DFT results

Na3SbS4 (I-43m)
functional: DFT (r2SCAN)
volume: 23.0 Å³/atom
experimental value: Na3SbS4 (P-421c): volume = 23.39 Å³/atom (diffraction)

NaZr2AsTe2 (R-3m)
functional: MACE-MPA-0 (machine-learned potential)
remark: without LO-TO splitting
highest zone-center phonon: 233 cm-1

potassium orthovanadate (I-42m), +1% (001) biaxial strain
functional: DFT (PBEsol)
remark: without LO-TO splitting
highest zone-center phonon: 813 cm-1

Na4HCl2Br (P2/m)
functional: DFT (PBEsol)
volume: 21.7 Å³/atom